Formula  Space group  System  Theory  Remark  Result  measured
In3GaN4  R-3m  at 7.5 GPa  DFT-HSE06  -  unit cell dimension a 3.172 Å; c 31.18 Å; density 8.621 g/cc; average nearest-neighbor distance 2.229 Å; shortest N–neighbor distance in the first coordination shell 2.160 Å; distance from N to its farthest first-shell neighbor 2.285 Å  -
rhombohedral NaRhF₆  R3̄  -0.5% (0001) biaxial strain  DFT-r2SCAN  doubtful: the cell may not be fully relaxed  unit cell dimension a 5.061 Å; density 3.659 g/cc  unstrained NaRhF6 (R-3): a = 5.24, c = 14.62 Å (powder XRD)
TaFeGa$_5$  P4/mmm  -  DFT-r2SCAN  -  unit cell dimension a 4.037 Å; c 6.506 Å; density 9.168 g/cc; average nearest-neighbor distance 2.516 Å; shortest Ta–neighbor distance in the first coordination shell 2.815 Å; distance from Ta to its farthest first-shell neighbor 2.855 Å  -
chalcopyrite CdSnP2  I-42d  -  DFT-r2SCAN  -  unit cell dimension a 5.933 Å; c 11.60 Å; density 4.769 g/cc; average nearest-neighbor distance 2.536 Å  a = 5.9 Å, density 4.853 g/cm³ (chalcopyrite, X-ray)
SrSnZr$_2$O$_6$  R3  -  DFT-HSE06  -  unit cell dimension a 5.553 Å; c 18.00 Å; density 5.024 g/cc; average nearest-neighbor distance 2.121 Å; shortest Sn–neighbor distance in the first coordination shell 2.154 Å; distance from Sn to its farthest first-shell neighbor 2.154 Å  -
Ca$_2$ScAgS$_4$  P2/m  uniaxially strained by -1.2% along [100]  DFT-HSE06  -  unit cell dimension a 6.596 Å; lattice constant b 3.930 Å; c 6.867 Å; density 3.569 g/cc; average nearest-neighbor distance 2.684 Å; shortest Ca–neighbor distance in the first coordination shell 2.726 Å  -
MnRh$_2$In  P4/mmm  (001) in-plane biaxial strain of +1%  DFT-r2SCAN  -  unit cell dimension a 3.162 Å; c 6.164 Å; density 10.12 g/cc; average nearest-neighbor distance 2.698 Å; shortest In–neighbor distance in the first coordination shell 2.752 Å; distance from In to its farthest first-shell neighbor 3.162 Å  -
CsRbAg$_6$Se$_4$  Cm  -  DFT-r2SCAN  -  unit cell dimension a 16.69 Å; lattice constant b 4.413 Å; c 9.145 Å; density 6.320 g/cc; average nearest-neighbor distance 2.790 Å; interaxial angle β in the conventional cell 112.8 °  -
TaAs$_2$PO$_{10}$  Fmmm  under 8 GPa pressure  DFT-r2SCAN  -  unit cell dimension a 6.530 Å; lattice constant b 7.002 Å; c 11.50 Å; density 6.591 g/cc; average nearest-neighbor distance 1.721 Å  -
CrPt$_3$  I4/mmm  ferromagnetic order  DFT-PBEsol  -  unit cell dimension a 3.854 Å; c 15.46 Å; density 18.43 g/cc; average nearest-neighbor distance 2.712 Å  -
Ru$_2$Co$_4$PtGeSi$_4$  I4mm  -  DFT-PBEsol  -  unit cell dimension a 3.947 Å; c 18.09 Å; density 9.638 g/cc; average nearest-neighbor distance 2.411 Å  -
CrV3P4  Pm  +2% biaxial strain in the (001) plane  DFT-r2SCAN  -  unit cell dimension a 5.545 Å; lattice constant b 3.217 Å; c 5.981 Å; density 5.116 g/cc; average nearest-neighbor distance 2.324 Å; shortest P–neighbor distance in the first coordination shell 2.299 Å  -
Ta$_2$W$_3$Mo$_2$  R$\bar{3}$m  (0001) in-plane biaxial strain of -2%  DFT-r2SCAN  -  unit cell dimension a 4.416 Å; c 19.94 Å; density 16.34 g/cc; average nearest-neighbor distance 2.705 Å; shortest Ta–neighbor distance in the first coordination shell 2.707 Å; distance from Ta to its farthest first-shell neighbor 3.177 Å  -
La$_7$YO$_{12}$  Pm  (001) in-plane biaxial strain of -1.6%  DFT-HSE06  -  unit cell dimension a 6.148 Å; lattice constant b 3.498 Å; c 14.07 Å; density 6.878 g/cc; average nearest-neighbor distance 2.364 Å; shortest La–neighbor distance in the first coordination shell 2.298 Å  -
PrNiP  P6$_3$/mmc  -  DFT-PBE  -  unit cell dimension a 3.979 Å; c 16.36 Å  -
C₆H₁₄AgN₄O₁₂  P-1  -  r2SCAN+D3(BJ)  -  unit cell dimension a 5.224 Å; lattice constant b 6.759 Å; c 10.30 Å; density 2.189 g/cc; average nearest-neighbor distance 1.119 Å; shortest Ag–neighbor distance in the first coordination shell 2.158 Å  -
Ag$_2$CuAlSe$_4$  I$\bar{4}$  -  DFT-r2SCAN  -  unit cell dimension a 5.829 Å; c 11.18 Å; density 5.441 g/cc; average nearest-neighbor distance 2.438 Å; shortest Ag–neighbor distance in the first coordination shell 2.600 Å; distance from Ag to its farthest first-shell neighbor 2.602 Å  -
K$_5$AgO$_2$Po  P4/mmm  -  DFT-HSE06  -  unit cell dimension a 5.422 Å; c 9.455 Å; density 3.252 g/cc; average nearest-neighbor distance 2.589 Å  -
C$_{18}$H$_{16}$N$_2$O$_4$  P$\bar{1}$  -  r2SCAN+D3(BJ)  -  unit cell dimension a 5.737 Å; lattice constant b 7.811 Å; c 8.695 Å; density 1.457 g/cc; average nearest-neighbor distance 1.122 Å; shortest H–neighbor distance in the first coordination shell 1.048 Å  a = 5.741, b = 8.219, c = 8.838 Å (single crystal, 293 K, single-crystal X-ray diffraction, on the paper's own axes)
Mg$_3$Y$_2$Co$_2$  C2/m  -  DFT-PBEsol  -  unit cell dimension a 10.00 Å; lattice constant b 4.106 Å; c 6.913 Å; density 4.363 g/cc; average nearest-neighbor distance 2.599 Å; interaxial angle β in the conventional cell 98.78 °  -
LaAlSe$_2$  Cm  under 3 GPa pressure  DFT-HSE06  -  unit cell dimension a 8.258 Å; lattice constant b 8.323 Å; c 5.872 Å; density 5.697 g/cc; average nearest-neighbor distance 2.603 Å; shortest Al–neighbor distance in the first coordination shell 2.407 Å  -
Ti$_5$VFe$_6$  Immm  -  DFT-PBEsol  -  unit cell dimension a 4.098 Å; lattice constant b 5.799 Å; c 12.30 Å; density 7.105 g/cc; average nearest-neighbor distance 2.488 Å  -
AgCu  R$\bar{3}$m  uniaxially strained by +1.5% along [0001]  DFT-r2SCAN  -  unit cell dimension a 2.766 Å; c 13.29 Å; density 9.694 g/cc; average nearest-neighbor distance 2.731 Å; shortest Ag–neighbor distance in the first coordination shell 2.731 Å; distance from Ag to its farthest first-shell neighbor 2.766 Å  unstrained AgCu (amorphous): density 9.75 g/cm³ (metallic glass)
Sc2SeTe2  R3m  -2.4% biaxial strain in the (0001) plane  r2SCAN+rVV10  -  unit cell dimension a 3.933 Å; c 60.47 Å; density 5.215 g/cc; average nearest-neighbor distance 2.790 Å; shortest Se–neighbor distance in the first coordination shell 2.610 Å; distance from Se to its farthest first-shell neighbor 2.850 Å  -